DFT results

## In4Ge2TeS (I-4)
DFT-r2SCAN results
volume: 30.2 Å³/atom

## chalcopyrite CuInS2 (I-42d)
PET-OMAD-S+D3(BJ) (machine-learned potential) results
volume: 20.1 Å³/atom
lab value: volume = 21.22 Å³/atom (diffraction)

## tetragonal rutile SnO2, -0.75% (100) biaxial strain
OFR2 results
volume: 12.1 Å³/atom
lab value: unstrained SnO2 (P42/mnm): volume = 11.97 Å³/atom (diffraction)

## NbIrCo2 (P4/mmm), -1.6% (110) biaxial strain
r2SCAN+rVV10 results
volume: 12.6 Å³/atom